r2SCAN+rVV10 with HSE06 band edges gives erbium(0001) on zinc hexafluorostannate (01-12) (remark: this method failed a lab check: a barrier's change between two metals on one substrate; 4f levels left out) an electron injection barrier of 0.25 eV. DFT (r2SCAN) predicts that Bi2IrO6 (bismuth iridium oxide) [#7] has a net μ_spin (SOC) of 0.37 μB per formula unit. r2SCAN+rVV10 predicts that the Ba-Rh-Cu compound Ba4RhCu [#10] has a plasma frequency of 1.98 eV, a root mean square (RMS) electron velocity on the Fermi surface of 3.46 ×10⁵ m/s, a ρλ of 46.2 ×10⁻¹⁶ Ω m², a smallest principal plasma frequency of 1.71 eV, a largest principal plasma frequency of 2.12 eV and a figure of merit ρλ along the optimal transport axis of 40.5 ×10⁻¹⁶ Ω m². r2SCAN with spin–orbit coupling gives the Fe-Rh-Pd compound Fe6RhPd [#65] an orbital moment of Rh for a-axis magnetisation of 0.062 Bohr magnetons, a Rh orbital moment for magnetization along the b axis of 0.060 Bohr magnetons and a Pd orbital moment for magnetization along the b axis of 0.050 Bohr magnetons. DFT (r2SCAN) predicts that the In-Ga-Sn compound In8Ga6Sn [#148] has an energy above the convex hull of 83 meV/atom. DFT (r2SCAN) gives NiGa2S4 [C2] a calculated VBM–CBM gap of 0.67 eV. When NiGa2S4 (trigonal layered, P-3m1) is measured, the optical gap is 1.5 eV (single crystal, reflectance with Kramers-Kronig analysis). r2SCAN+rVV10 gives Li2B2O4(OH)4 [#14] (temp. 300 K) a percentage contribution of four-phonon processes to the scattering of heat-carrying phonons of 21 and a coherences' conductivity κC as a percentage of total lattice thermal conductivity of 12. hybrid DFT (HSE06) predicts that Cs3Ge2H4 [#15] has a calculated VBM–CBM gap of 0.09 eV. r2SCAN with HSE06 band edges predicts that a vanadium-on-Zn antisite defect in Zn2VN3 (zinc vanadium nitride) [#36] (chemical potentials set by the host's decomposition products) (remark: further charges may be stable) has a formation energy ΔEf with the Fermi level at the center of the bandgap of 0.19 eV. r2SCAN+rVV10 with HSE06 band edges gives the yttrium orthoaluminate (010) (orthorhombic perovskite type)–tin(100) interface an electron injection barrier of 3.20 eV. r2SCAN with HSE06 band edges gives Y on Sc's site in Y2ScN3 [P-3m1] (in the growth that favours it most) a formation energy ΔEf with the Fermi level at the center of the bandgap of -0.09 eV. DFT (r2SCAN) predicts that the 193Ir Mössbauer parameters of GeIrTe [#14] has a nuclear quadrupole splitting of Ir of 1.97 mm/s, a main component Vzz of the EFG tensor at Ir of 12.7 ×10²¹ V/m² and an Ir quadrupolar asymmetry parameter ηQ of 0.18. DFT (r2SCAN) predicts that Y2RhIrZn [Imm2] has a main component Vzz of the EFG tensor at Ir of -33.7 ×10²¹ V/m² and an Ir quadrupolar asymmetry parameter ηQ of 0.80. r2SCAN+U gives Fe2(HPO3)3 [P63/m] (at 300 K) a median heat-carrier speed in the most thermally conductive direction of 2.8 km s⁻¹ and a median relaxation time of heat-carrying phonons along the highest-κ direction of 11 ps. DFT (r2SCAN) gives the Ca-Ta-Ir compound Ca2TaIr3 [#194] a main component Vzz of the EFG tensor at Ir of 36.0 ×10²¹ V/m², an Ir quadrupolar asymmetry parameter ηQ of 0.25, an Ir quadrupolar coupling constant CQ (absolute value) of 711 MHz and a frequency of the uppermost Ir NQR line of 359 MHz. DFT (r2SCAN) gives AuF4 (gold fluoride) [#43] an rms atomic displacement of gold per Cartesian direction at 298 K of 0.113 Å and an rms atomic displacement of fluorine per Cartesian direction at 298 K of 0.157 Å. r2SCAN+U predicts that HoVO3 [P21/c] has a second-order elastic constant C46 of 2.4 GPa. r2SCAN with spin–orbit coupling predicts that the Fe-Co-Pt compound Fe2CoPt [#123] has a magnetic anisotropy energy density of -2.31 MJ/m³ and a magneto-crystalline anisotropy energy E_MCA of -0.24 meV per magnetic atom. DFT (r2SCAN) gives the 193Ir Mössbauer parameters of Ir-In compound Ir2In3 [#71] a nuclear quadrupole splitting of Ir of -2.03 mm/s, a main component Vzz of the EFG tensor at Ir of -13.2 ×10²¹ V/m² and an Ir quadrupolar asymmetry parameter ηQ of 0.09. HSE06 with spin–orbit coupling gives Ag2ZnIn2S5 (silver zinc indium sulfide) [#8] a thermopower of the undoped material at 600 K assuming DOS-proportional scattering of -1031 μV K⁻¹. r2SCAN with HSE06 band edges predicts that a substitutional Y impurity at the Ba site in Ba2NH [#166] (remark: further charges may be stable) has a (+1/0) charge transition level above the VBM of 1.98 eV. DFT (r2SCAN) predicts that AmPt6B2 (americium platinum boride) [#191] has a main component Vzz of the EFG tensor at Pt of 18.2 ×10²¹ V/m², a Pt quadrupolar asymmetry parameter ηQ of 0.03, a main component Vzz of the EFG tensor at B of -0.14 ×10²¹ V/m², a B quadrupolar asymmetry parameter ηQ of 0.05, a B quadrupolar coupling constant CQ (absolute value) of 0.142 MHz and a frequency of the uppermost B NQR line of 0.071 MHz. r2SCAN+U gives CaNi2(O2)(PO4)2 [#70] a formation energy of -2.04 eV/atom. r2SCAN+rVV10 with dielectric-dependent hybrid r2SCAN band edges predicts that I-42d ZnSiAs2(100) on F-43m GaP(100), fit 2 (remark: not checked against measurements) has a band offset CBM(ZnSiAs2) − CBM(GaP) of -0.13 eV. DFT (r2SCAN) gives the Ti-Co-Pt-Cu compound TiCoPtCu [#47] a main component Vzz of the EFG tensor at Pt of 15.7 ×10²¹ V/m², a Pt quadrupolar asymmetry parameter ηQ of 0.30 and a Cu quadrupolar asymmetry parameter ηQ of 0.47. r2SCAN with spin–orbit coupling predicts that Ba4P2O [#64] (remark: The undoped crystal's own electrons and holes change the coefficient by 10 μV/K or more up to 10¹⁸ per cm³ at 900 K, and the second set's often at heavier doping and lower temperature too. Those values hang on the gap, and on giving electrons and holes the same relaxation time. r2SCAN usually makes a gap too narrow. HSE06 gives these bands a gap of 1.58 eV) has an undoped electrical conductivity over relaxation time at 600 K of 4.8e-05 ×10¹⁸ per Ω m s. r2SCAN+rVV10 predicts that B13C2(0001) on top of aluminum arsenide (110) has an interface dipole potential step ΔV of 0.14 eV. DFT (r2SCAN) gives Ba3LaO4 [Pmn21] an energy above the convex hull of 81 meV/atom, an E_coh per atom of 5.48 eV/atom and a theoretical density of 5.28 g/cc. GW (G0W0@r2SCAN) gives BaZnAsF [#129] a calculated VBM–CBM gap of 1.33 eV. r2SCAN+rVV10 predicts that C7H19Cl2IrOP2 [#7] has an O quadrupolar coupling constant CQ (absolute value) of 0.261 MHz and a frequency of the uppermost O NQR line of 0.074 MHz. DFT (r2SCAN) predicts that the Pd-Cu-Ga compound PdCu5Ga2 [#55] has an energy of the lowest-lying plasmon of 15.29 eV. DFT (r2SCAN) gives the La-Pt-In compound La2PtIn3 [#194] a main component Vzz of the EFG tensor at Pt of 0.65 ×10²¹ V/m² and a Pt quadrupolar asymmetry parameter ηQ of 0.00.